Simulation summary

TASK run on CdO6SnZn3 [R3m, rhombohedral] finished: calculated Eg^dir = 0.893 eV
MS1 run on As2HfMn2 [I4/mmm, tetragonal], +1% biaxial strain in the (110) plane, other dimensions held finished: DOS within ~0.2 eV of EF = 0.731 states/eV per atom
DFT (PBEsol) run on chi-Co3W, +2.4% biaxial strain in the (0001) plane finished: lattice parameter a = 5.167 Å, c-axis length = 3.987 Å, density ρ = 12.99 g/cm^3, nearest-neighbor distance averaged over all atoms = 2.477 Å, minimum first-shell distance around Co = 2.464 Å, longest Co bond length in the first coordination shell = 2.659 Å [experiment: unstrained Co3W (hP8, P63/mmc): a = 5.13 Å]
DFT (r2SCAN) run on AuSb2Si4 [C2/m, monoclinic], +2% biaxial strain in the (001) plane, other dimensions held finished: nearest-neighbor distance averaged over all atoms = 2.520 Å, minimum first-shell distance around Sb = 2.636 Å, longest Sb bond length in the first coordination shell = 3.121 Å
HISS run on LuNSc2Zn [P4/mmm, tetragonal] finished: atomic volume = 17.9 A^3/atom
PET-OMat-S (machine-learned potential) run on GeMn4Nb2Si [P4/mmm, tetragonal] finished: elastic tensor component C44 = 67.57 GPa, Poisson's ratio (Voigt–Reuss–Hill average) = 0.331, polycrystalline longitudinal sound velocity = 6.436 km/s, vt (polycrystal) = 3.235 km/s, θD^el = 456.7 K
DFT (LDA) run on Cs3RbSe2 [I-42d] finished: calculated bandgap energy = 1.53 eV
HSE06+D3(BJ) run on C12H4Cl4S4 [P2_1/c, monoclinic], at 4 GPa finished: atomic volume = 12.3 A^3/atom [experiment: C12H4Cl4S4 (P21/c) at ambient pressure: volume 14.94 Å³/atom (123 K, diffraction)]
BLYP run on Cu3NiTi2 [Cmmm, orthorhombic], on the lattice of Ti2Cu3Al finished: DOS within ~0.2 eV of EF = 0.965 states/eV per atom, spin polarization around the Fermi energy = 19.19 %, highest spin moment of any atom = 0.659 μ_B
DFT (PBEsol) run on LiAgIn2Se4 [I-4], +2% biaxial strain in the (100) plane, other dimensions held finished: mh* (harmonic average over directions) = 0.279 mₑ, strain energy per atom = 5.619 meV atom⁻¹, average of the two in-plane principal stresses (tension taken as positive) = 1.626 GPa
DFT (PBEsol) run on CdO6Sn4Zn [Pm, monoclinic] finished: heat of formation = -1.20 eV atom⁻¹
LC-ωPBE run on Ba4O9Ta2 [P6_3/m, hexagonal], -1.2% uniaxial strain along [1-100] finished: calculated bandgap energy = 10.94 eV
hybrid DFT (HSE06) run on B20-type GeMn, -1% biaxial strain in the (111) plane finished: DOS within ~0.2 eV of EF = 0.364 states/eV per atom, spin polarization around the Fermi energy = -15.29 %, highest spin moment of any atom = 3.050 μ_B [experiment: GeMn (P213): ordered moment 1.81 μB (for Mn, in a model of a helix of constant moment, at 1.8 K, by neutron diffraction, on a powder)]
optB86b-vdW run on CaMgO6TaY [F-43m, cubic] finished: mh* (harmonic average over directions) = 1.135 mₑ
DFT (PBEsol) run on Hf4N6NbTi [P3m1, trigonal], +3.6% shear strain between [0001] and [1-100] finished: DOS within ~0.4 eV of EF = 0.334 states/eV per atom, strain energy per atom = 10.07 meV atom⁻¹, shearing stress (τ) = 8.271 GPa
DFT (r2SCAN) run on TiCo5 [F-43m], +2.25% biaxial strain in the (001) plane (remark: doubtful) finished: atomic volume = 12.1 A^3/atom